Computed values

With GGA-PBEsol, we obtain for Sn2O3 (P21/c) (-0.75% biaxial strain in the (001) plane) a min. optical phonon freq. at Γ (imag. as negative) of 62.75 cm-1, an orientationally averaged electronic relative permittivity ε_r,∞ of 6.680 and a mean long-wavelength refractive index of 2.585. Calculations on Zr2AlN (No. 166) with PET-OMAD-S (machine-learned potential) yield a min. optical phonon freq. at Γ (imag. as negative) of 148.7 cm-1. Calculations on SrLi4P2 (No. 166) with PET-MAD-S 1.6 (machine-learned potential) yield a min. optical phonon freq. at Γ (imag. as negative) of 119.8 cm-1. With rVV10, we obtain for Re4S5Se3 (No. 156) (on the lattice of W4S5Se3) a min. optical phonon freq. at Γ (imag. as negative) of 13.36 cm-1. Calculations on LaInF6 (No. 148) with SevenNet-l3i5 (machine-learned potential) yield a min. optical phonon freq. at Γ (imag. as negative) of 42.27 cm-1. With HSE, we obtain for SrIrRhB2 (No. 119) a min. optical phonon freq. at Γ (imag. as negative) of 95.41 cm-1. Calculations on InSe (R-3m) with rVV10 yield a min. optical phonon freq. at Γ (imag. as negative) of 38.04 cm-1. Calculations on PF3 (No. 40) (at 2 GPa) with rVV10 yield a min. optical phonon freq. at Γ (imag. as negative) of 71.38 cm-1. With GGA-PBEsol, we obtain for CuScSe2 (No. 156) (remark: doubtful: it relaxed to a cell whose proportions differ from the given one's by over 8%) a min. optical phonon freq. at Γ (imag. as negative) of 86.24 cm-1. As measured, ZnTe (cubic, F-43m) has a refractive index of 2.99 (at 633 nm). As measured, ZnTe (sphalerite, F-43m) has an electronic permittivity of 7.28. Calculations on ZnTe (No. 156) with r²SCAN yield a min. optical phonon freq. at Γ (imag. as negative) of 17.70 cm-1, an orientationally averaged electronic relative permittivity ε_r,∞ of 7.816 and a mean long-wavelength refractive index of 2.796. With PET-OMat-S (machine-learned potential), we obtain for Mn2N (No. 194) (at 6 GPa) a min. optical phonon freq. at Γ (imag. as negative) of 171.5 cm-1. Calculations on ScBrI2 (No. 12) with HSE06+D3 yield a min. optical phonon freq. at Γ (imag. as negative) of 25.75 cm-1. With r²SCAN, we obtain for CsAuZnSe2 (No. 67) (+2.25% shear strain between [001] and [100]) a min. optical phonon freq. at Γ (imag. as negative) of 40.84 cm-1, an orientationally averaged electronic relative permittivity ε_r,∞ of 5.323 and a mean long-wavelength refractive index of 2.307. Calculations on Sc2AuAl (No. 123) with vdW-DF2 yield a min. optical phonon freq. at Γ (imag. as negative) of 83.40 cm-1. Calculations on AuNi3 (Pm-3m) (on the lattice of AuCu3) with HSE yield a min. optical phonon freq. at Γ (imag. as negative) of 124.0 cm-1. Experiment gives YAlO3 (Pnma) a refractive index of 1.95 (single crystal, at 370 nm, Ce-activated). Experiment gives YAlO3 (orthorhombic distorted perovskite (Pbnm), Pnma) an electronic permittivity of 3.7 (single crystal, along c, 300 K, spectroscopic ellipsometry). With GGA-PBEsol, we obtain for YAlO3 (No. 74) a min. optical phonon freq. at Γ (imag. as negative) of 116.6 cm-1, an orientationally averaged electronic relative permittivity ε_r,∞ of 4.266 and a mean long-wavelength refractive index of 2.065.